Computed values

CuPt-ordered In0.5Al0.5P (#160), Sn_{P} (next to 3 Al and 1 In), 1/14 substitution; PBE (remark: doubtful: the moment doesn't fit the electron count, so bands are partly filled on this k-mesh); computed maximum gap around the Fermi energy 1.240 eV; computed energy of the lowest unoccupied state relative to the highest occupied state 0.000 eV; vs experiment: In0.5Al0.5P (alloy, F-43m): smallest direct gap = 2.69 eV (film, 5 K)
InGaSeTe, neutral Ga-on-Te antisite in a sheet, 36-atom cell; PBE (remark: doubtful); work function Φ 5.23 eV
face-centered cubic Al (001), slab thickness = 6.1 Å; r²SCAN; specific surface energy 1.11 J m⁻²; vs experiment: Al (Fm-3m): mean surface energy = 0.98 J/m² (crystal-vapor)
MoAl5 (P6322), Pb substituting for Al (site 1 of 3), 1 in 30; MACE-MPA-0 (machine-learned potential); substitution energy 2.36 eV
PdNiIn3 intermetallic (#156), (11-20) surface, slab thickness = 8.9 Å; PBE (remark: doubtful: it includes the strain energy of another functional's geometry); specific surface energy 0.88 J m⁻²
Nb2SeS3Br4 (#8), two-dimensional structure, number of layers: 3; r2SCAN+D3(BJ); average distance from each atom to its closest neighbor 2.426 Å; vertical distance between the top and bottom atoms 17.03 Å; mean interlayer distance 6.487 Å
CaHgGeSb2 (#187), Sc_{Ca}, 1/6 substitution; r²SCAN; electronic density of states near the Fermi level (within about 0.4 eV) 0.431 states/eV per atom
Ni2MnFe intermetallic (#123), (110) surface, slab thickness = 7.4 Å; PBE; largest local spin magnetic moment μ_spin 3.942 Bohr magnetons